{"formula": "ZrGeO4", "sg": "#65", "xc": "PBEsol", "bulk elastic modulus [GPa]": 223, "experimental value": "ZrGeO4 (I41/a): bulk modulus = 238 GPa (high-pressure angle-dispersive powder X-ray diffraction)"}
{"formula": "BaCl2", "sg": "#225", "case": "lattice parameters set to SrCl2 values", "xc": "PBEsol", "bulk elastic modulus [GPa]": 59, "experimental value": "unstrained BaCl2 (Pnma): bulk modulus = 47.2 GPa"}
{"formula": "Al8As7Sb", "sg": "Pmm2", "xc": "PBEsol", "bulk elastic modulus [GPa]": 69}
{"formula": "CdSnO3", "sg": "#161", "xc": "PBEsol", "bulk elastic modulus [GPa]": 163, "experimental value": "CdSnO3 (phase not stated): bulk modulus = 185 GPa"}
{"formula": "Pb2CGe", "sg": "R3m", "xc": "PET-OMAD-S (machine-learned potential)", "bulk elastic modulus [GPa]": 51}
{"formula": "NiZnSn2", "sg": "#164", "xc": "LDA", "bulk elastic modulus [GPa]": 96}
{"formula": "ordered Mg0.5Zn0.5O", "sg": "#31", "xc": "rigid-ion Morse (force field)", "bulk elastic modulus [GPa]": 121}
{"formula": "CuCo2AuSn2", "sg": "#164", "xc": "PET-OMat-S (machine-learned potential)", "bulk elastic modulus [GPa]": 131}
{"formula": "ZnSnO2", "sg": "#99", "xc": "PBE+D3(BJ)", "remark": "doubtful: the cell is unstable against strain in DFT", "bulk elastic modulus [GPa]": 48}
{"formula": "Mo4InSe8", "sg": "#216", "xc": "PET-OMat-S (machine-learned potential)", "bulk elastic modulus [GPa]": 69}
{"formula": "trigonal Te", "xc": "PBE+D3", "bulk elastic modulus [GPa]": 31, "experimental value": "bulk modulus = 23 GPa (measurement temperature between 1 and 300 K)"}
{"formula": "K4HgAs2", "sg": "#166", "xc": "PBEsol", "bulk elastic modulus [GPa]": 16}
{"formula": "alpha-quartz SiO2", "xc": "MACE-MPA-0 (machine-learned potential)", "bulk elastic modulus [GPa]": 35, "experimental value": "bulk modulus = 36.5 GPa (quartz)"}
{"formula": "Au2ZnO4", "sg": "#141", "xc": "MACE-MPA-0 (machine-learned potential)", "bulk elastic modulus [GPa]": 61}
{"formula": "Mg2HfSiO6", "sg": "#9", "xc": "MACE-MPA-0 (machine-learned potential)", "bulk elastic modulus [GPa]": 100}
{"formula": "Na2TeO4", "sg": "#70", "xc": "PBE", "bulk elastic modulus [GPa]": 32}